Calculated properties

* rhombohedral ScNbO3 in R-3, rhombohedral: r²SCAN volume 12.4 Å³ per atom
* orthorhombic SrTiO2 in Pmma, orthorhombic: r2SCAN+U volume 15.2 Å³ per atom
* orthorhombic Nb2WCoB3 in Cmcm, orthorhombic: r²SCAN volume 10.8 Å³ per atom
* monoclinic NbVO5 in C2/m, monoclinic: r²SCAN volume 11.7 Å³ per atom
* orthorhombic Zn3GaN3 in P212121, orthorhombic: r²SCAN volume 11.6 Å³ per atom
* cubic TiAuGa in F-43m, cubic: r²SCAN volume 18.4 Å³ per atom
* orthorhombic PdGeAs2 in Pmc21, orthorhombic: r2SCAN+rVV10 volume 19.4 Å³ per atom
* cubic HfZr2N4 in Fd-3m, cubic: r²SCAN volume 13.5 Å³ per atom
* monoclinic Ge3As6S in Cm, monoclinic: r2SCAN+rVV10 volume 25.1 Å³ per atom
* orthorhombic PbIn2S4 in Pnma, orthorhombic: r²SCAN volume 22.6 Å³ per atom; vs lab value: volume = 22.13 Å³/atom (diffraction)
* monoclinic W3Ru3Cd in Cm, monoclinic: r²SCAN volume 15.5 Å³ per atom
* monoclinic Cr2VO5 in P21/c, monoclinic: r2SCAN+U volume 9.7 Å³ per atom
* chalcopyrite CdSnSb2: r2SCAN+rVV10 volume 34.5 Å³ per atom
* hexagonal Co2BeGe in P-6m2, hexagonal: r²SCAN volume 10.9 Å³ per atom
* La3AlC in Pm-3m: SCAN volume 28.2 Å³ per atom
* trigonal MnRe2O6 in P-31m, trigonal: r²SCAN volume 9.9 Å³ per atom
* orthorhombic RhVO4 in Pnc2, orthorhombic: r²SCAN volume 10.0 Å³ per atom
* FeTe in C2/m: r2SCAN+rVV10 volume 22.3 Å³ per atom; vs lab value: FeTe (P63/mmc): volume = 17.67 Å³/atom (diffraction)
* Au4S in P-1: r2SCAN+rVV10 volume 19.2 Å³ per atom
* monoclinic Fe3TiO6 in Cm, monoclinic: r2SCAN+U volume 11.3 Å³ per atom
* ScZnIn in F-43m: r²SCAN volume 21.3 Å³ per atom
* triclinic CoGa2O5 in P-1, triclinic: r2SCAN+U volume 10.2 Å³ per atom
* trigonal CdFe2S4 in P-3m1, trigonal: r²SCAN volume 21.5 Å³ per atom
* monoclinic Hf4NiB in C2/m, monoclinic: r²SCAN volume 17.2 Å³ per atom
* monoclinic GdNbSiN4 in P21/c, monoclinic: r²SCAN volume 12.9 Å³ per atom
* perovskite CuSeO3 in Pnma, orthorhombic: r2SCAN+U+rVV10 volume 11.4 Å³ per atom; vs lab value: CuSeO3 (P-1): volume = 13.20 Å³/atom (diffraction)
* BaMgB8 in P4mm: r²SCAN volume 10.7 Å³ per atom
* triclinic Y2Cr2S5 in P-1, triclinic: r2SCAN+rVV10 volume 19.9 Å³ per atom
* monoclinic Sr2Y2O5 in C2/m, monoclinic: r²SCAN volume 16.8 Å³ per atom
* monoclinic PtVSbS6 in P21/m, monoclinic: r2SCAN+rVV10 volume 20.3 Å³ per atom
* orthorhombic ScTi2Mn in Immm, orthorhombic: r²SCAN volume 18.3 Å³ per atom
* tetragonal Ta2O5 in I41/amd, tetragonal, non-spin-polarized: r²SCAN volume 13.8 Å³ per atom; vs lab value: Ta2O5 (Pmmm): volume = 12.73 Å³/atom (diffraction)